Calculated properties

According to GGA-PBE, CsPa3As4 (No. 166) has a volume per atom of 28.5 Å^3/atom.

According to r²SCAN, TiNiSi-type TiPtGe has a net magnetic moment μ of 0.00 Bohr magnetons per atom.

According to r²SCAN, BaScCu8 (No. 166) (spin-paired calculation) has a volume per atom of 17.6 Å^3/atom.

According to r2SCAN+rVV10, the (110) surface of Ba2AuO2Br (Immm) has a surface energy σ of 0.66 J m⁻².

According to r²SCAN, the (102) Pt5Si2 surface (No. 140) has a surface energy σ of 1.64 J m⁻².

According to r²SCAN, Er2NiBi2 (P-4m2) (remark: 4f moments left out) has a net magnetic moment μ of 0.00 Bohr magnetons per atom.

At the r2SCAN+rVV10 level, SrAuIn (Pnma) shows a volumetric mass density of 8.58 g/cc, a decomposition energy (negative if stable) of -34 meV per atom, a cohesive energy of the solid of 3.54 eV/atom and a DOS at E_F of 0.37 per eV per atom.

At the PBEsol with Hubbard-I f levels level, PuAl4 (Imma) shows a calculated Hubbard-I band gap, where it vanishes or is determined by a 4f level of 0.0 eV.

At the r²SCAN level, BaMgGa2C6 (R3m) shows a volume per atom of 14.5 Å^3/atom.

According to VASP (PBEsol, Makov-Payne), the defect cluster of two Ti impurities and one adjacent vacancy (CN = 4 vacant site) in ZrO2 with Δμ(O) = −4.15 eV has a first-electron trap depth of 1.13 eV and an ionic relaxation energy for the first excess electron of 0.841 eV.

At the r²SCAN level, UCoGa5 (No. 123) shows a largest local moment of 2.16 μB, a magnetization of 0.00 T, an absolute spin polarisation at the Fermi level of 0.0 % and an E(lowest non-FM order) − E(FM) of -81 meV per magnetic atom.

At the r2SCAN+rVV10 level, LaIn3 (Pm-3m) shows a volume per atom of 26.6 Å^3/atom.

At the RPBE level, Rh/Ru(0001) at +2% strain, 135 °C, 10 Pa shows a minimum site-exchange energy with the second layer of 0.46 eV, a ΔE‡(O + H) of 1.18 eV and a ΔE‡(OH + H) of 0.86 eV.

At the vdW-DF3-opt2 level, PTeI (No. 186) shows a calculated VBM–CBM gap of 0.68 eV.

At the VASP (PBEsol, Makov-Payne) level, threefold-coordinated oxygen vacancy adjacent to Nb and Si in HfO2 at Δμ(O) = −3 eV (remark: Fermi level 2 eV below the conduction edge) shows a ΔE_f of 2.90 eV.

At the r²SCAN level, LaCuSe2 (No. 14) shows a volume per atom of 23.4 Å^3/atom. Experimentally, it has a volume of 23.06 Å³/atom (diffraction).

At the GGA-PBE level, CsIrGe (No. 129) shows a net magnetic moment μ of 0.00 Bohr magnetons per atom.

At the r²SCAN level, Ba3Ir2Ga (P63/mmc) shows a volumetric mass density of 7.78 g/cc, a decomposition energy (negative if stable) of -1 meV per atom, a cohesive energy of the solid of 4.29 eV/atom and a DOS at E_F of 0.59 per eV per atom.

According to r²SCAN, Ca2NdNbO6 (No. 146) has a volume per atom of 13.9 Å^3/atom.

According to GGA-PBE, SmRh (Pm-3m) (no spin) has a ΔH_f of -0.69 eV/atom.

At the HSE level, Ba4Sb2Te (I-42d) shows a calculated VBM–CBM gap of 1.58 eV.

According to r²SCAN, Cs4CdO3 (No. 15) has a calculated VBM–CBM gap of 2.02 eV.

At the r2SCAN+rVV10 level, Ba2SiSe4 (Pnma) shows a volumetric mass density of 4.97 g/cc, a decomposition energy (negative if stable) of 23 meV per atom and a cohesive energy of the solid of 4.56 eV/atom. When Ba2SiSe4 (monoclinic, P21/m) is measured, the density is 4.9 g/cm³ (calculated from X-ray cell).

At the VASP (PBE) level, a 2H-Ga3InN4 film 10 microns thick doped at 1 x 10^16 cm^-3 shows a V_BD of 325 V, a log₁₀ J_tun at breakdown of 2.70 A/cm², an electron drift velocity at breakdown of 1.20 10⁷ cm/s and an impact ionization (II) threshold for holes of 2.06 eV.

According to r2SCAN+rVV10, PdHfF6 (No. 148) has a net magnetic moment μ of 0.00 Bohr magnetons per atom.

At the RPBE level, the (112) surface of LaRh2Ga2 (P4/nmm) shows a RPBE-calculated adsorption energy E_ads for CH3 of 0.79 eV, a RPBE adsorption energy of C of 2.39 eV and a ΔE_C* − ΔE_CH3* from RPBE of 1.60 eV.

According to the study of a defect (r2SCAN+rVV10, against HSE06's band edges), H(i) in SrCu2SiSe4 (No. 40) has an E_f(defect) at E_F = (E_V + E_C)/2 for the most favorable chemical potentials of 0.68 eV and a ΔE_form(H_i, q = +1) at the VBM of 1.17 eV.

According to r²SCAN, the (100) PrFeSi2 surface (No. 11) has a work function Φ of 3.01 eV.

At the r²SCAN level, Co2PtCu (No. 164) shows a volume per atom of 12.3 Å^3/atom.

According to r²SCAN, LaTcSi (P4/nmm) has a volume per atom of 21.9 Å^3/atom.

According to GGA-PBEsol, TlInF6 (R-3) has a volume per atom of 15.6 Å^3/atom.

At the r²SCAN level, RbLuBeF6 (No. 11) shows a ΔH_f of -3.86 eV/atom.